Calculated properties

Task: estimate the vdW-DF3-opt1 result for 1T-hafnium(IV) sulfide.
Answer: calculated largest energy gap near the Fermi level 0.846 eV and calculated highest occupied to lowest unoccupied eigenvalue gap 0.846 eV
Measurements on it find a band gap of 2.0 eV (1T layered).

Q: What does r²SCAN0 give for Bi substituting for Co in Li2CoSnS4 in Pc (1 in 4)?
A: The calculated largest energy gap near the Fermi level is 1.580 eV, the calculated highest occupied to lowest unoccupied eigenvalue gap is 1.444 eV, the cell spin magnetic moment is 8 μ_B and the maximum local spin moment is 2.654 μ_B.
In the lab, undoped Li2CoSnS4 (monoclinic, Pc) shows a band gap of 2.42 eV.

Task: estimate the HSE06 hybrid DFT result for a neutral O self-interstitial in NiCO5 in P1 (supercell size: 35 atoms) (remark: doubtful: a missing or small moment may come from starting with too little spin, or none).
Answer: calculated largest energy gap near the Fermi level 1.891 eV, calculated highest occupied to lowest unoccupied eigenvalue gap 1.891 eV and cell spin magnetic moment 10 μ_B

Q: What does r²SCAN+rVV10 give for SnSi2 in Pm?
A: The calculated largest energy gap near the Fermi level is 0.391 eV and the calculated highest occupied to lowest unoccupied eigenvalue gap is 0.391 eV.